| Formula | Symmetry | System | experimental value | Theory | Remark | Result |
|---|---|---|---|---|---|---|
| YAg4In | F-43m | - | - | SCAN | doubtful | DOS near EF (about ±0.4 eV) 0.104 states/eV per atom |
| InGa₃Sb₄ | P4̄3m | - | - | PET-OMat-S (machine-learned potential) | - | atomic volume 31.6 Å^3/atom |
| Ag₂InGaTe₄ | I4̄ | titanium substitutional on gallium, substituted fraction x = 1/5 | - | DFT-r2SCAN | - | lattice parameter along the a axis 6.437 Å; lattice constant c 12.56 Å; average nearest-neighbor distance at the 4-coordinate dopant site 2.689 Å; volumetric strain based on volume per atom 0.471 % |
| AlInGa₂Sb₃As | Pm | - | - | PET-MAD-S 1.6 (machine-learned potential) | - | E_form -0.24 eV atom⁻¹ |
| Ge₄Sn | Imm2 | - | - | DFT-PBEsol | - | atomic volume 25.1 Å^3/atom |
| Zr₂Ti₃N₅ | R3̄m | - | - | DFT-PBEsol | - | lattice parameter along the a axis 3.082 Å; lattice constant c 37.63 Å |
| Zn₃SiSe | P3m1 | isolated sheet, 3L | - | r²SCAN+rVV10 | - | DOS near EF (about ±0.2 eV) 0.161 states/eV per atom |
| ZrO₂(100) slab | P4₂/nmc | 7.2-Å-thick slab | bulk ZrO2 (tetragonal, P42/nmc): band gap = 5.8 eV | PBE0@PBE | - | computed energy band gap 6.09 eV |
| Si₃N₄ | - | thin film exposing the (0001) face, around 7 angstroms thick, outermost nitrogen swapped out for arsenic | - | HSE06@PBE | - | ionization potential (IP) 5.85 eV |
| FeCr₂S₄ | Fd3̄m | - | ordered moment = 4.2 μB (powder, for Fe, neutron diffraction) | DFT-r2SCAN | - | DOS near EF (about ±0.4 eV) 0.356 states/eV per atom; spin polarization near the Fermi level 96.02 %; maximum site-projected spin moment 3.068 μB |
| Li₄BaN₂(110) slab | I4₁/amd | 6.8-Å-thick slab | - | PET-OMat-S (machine-learned potential) | - | E_surf 1.06 J/m² |
| CrAsSe4 | P2/m | sheet, 1 layer | - | DFT (LDA) | - | magnetic moment 0.32 Bohr magnetons per atom |
| NbWO4 | Cmmm | - | - | DFT-PBEsol | - | lowest Γ-point phonon frequency excluding acoustic modes (imaginary reported as negative) 124.8 cm⁻¹ |
| Sn₂SSe₃ | C2/m | isolated sheet, 2L | - | PBE+D3(BJ) | - | electron affinity 5.27 eV |
| RbMgCl₃ | P6₃/mmc | - | - | PBE+D3(BJ) | - | atomic volume 26.6 Å^3/atom |
| LaCl₃ | P3̄ | selenium substitutional on chlorine, substituted fraction x = 1/18 | - | DFT-PBEsol | doubtful: it includes the strain energy of another functional's geometry | ΔE_sub 3.03 eV |
| NiCuSb₂(101̄0) slab | P3̄m1 | 3.5-Å-thick slab | - | DFT-r2SCAN | - | work function φ 4.88 eV |
| WS₂ | - | neutral sulfur-on-tungsten antisite in a sheet, 36 atoms per supercell | - | DFT-PBEsol | - | electron affinity 4.84 eV |
| SnGeO4 | P21/c | (010) surface, 9.3 Å film | - | HSE03 | - | computed energy band gap 3.12 eV |
| Rb₂PdC₂(112̄0) slab | P3̄m1 | 8.0-Å-thick slab | Rb2PdC2 (P-3m1): optical gap = 2.77 eV (at the absorption edge's inflection point, at an unstated temperature, by diffuse reflectance, on a powder) | DFT-r2SCAN | - | computed energy band gap 1.04 eV |
| TiTaNbC₃(110) slab | I4mm | 4.4-Å-thick slab | - | DFT (LDA) | doubtful: it includes the strain energy of another functional's geometry | E_surf 2.28 J/m² |
| Pb₂STe(010) slab | C2/m | 11.0-Å-thick slab | - | HSE06@PBE | doubtful: the step to a band edge, which was taken from another method's bands, may not hold here | electron affinity 4.14 eV |
| Mg₃ZnO₄ | R3̄m | - | - | DFT-PBEsol | - | E_form -2.46 eV atom⁻¹ |
| Mg₃Zn₂CdS₃Se₃ | P31m | - | - | DFT-PBE | - | hole conductivity effective mass (directional harmonic mean) 0.357 m₀ |